Calculated properties

compound	symmetry	case	theory	result	measured
TiPdGe	F-43m	-	HSE06	mean atomic volume 17 Å³ per atom	TiPdGe (P-62m): volume 15.52 Å³/atom (293 K, diffraction)
Zr7Ni3	P63mc	-	r²SCAN	K0 109 GPa	-
Na4MgSi2Se6	C2	-	r²SCAN	formation energy from the elements -1.1 eV per atom	-
Nb2FeB2	P4/mbm	-	r²SCAN	formation energy from the elements -0.7 eV per atom	-
Ho3ScO6 (21-34)	R-3	-	r2SCAN+rVV10	surface energy 1.6 J/m^2	-
B1 ZrC	-	-	derived from VASP (r2SCAN) and from the RPA on formation and cohesion (on r2SCAN's orbitals)	unsigned error in the DFT E_form relative to RPA 0.001 eV per atom	-
TaSiAs	P4/nmm	-	the RPA on the bulk modulus (on r2SCAN's orbitals)	RPA bulk modulus 172 GPa	-
antifluorite Rb2O	-	ion: Rb, by: vacancy, directions: 1	a search for hops corrected in HSE06 (with a learned potential, which alone relaxed some or all structures)	HSE06 hybrid-functional diffusion barrier of rubidium vacancies along the easiest route 0.20 eV	-
Ti9C2N4	P-3c1	-	r²SCAN	shear modulus G 121 GPa; tensile modulus 310 GPa	-
YCo2Ga3	P6/mmm	-	r²SCAN	mean atomic volume 15 Å³ per atom	-
Na3Mg2SbS6	C2/m	-	diffusion Monte Carlo on cohesion (with LDA's fixed nodes)	DMC cohesive energy 3.45 eV per atom	-
TaMo2O6	P42/mnm	-	r²SCAN	shear modulus G 96 GPa; tensile modulus 253 GPa	-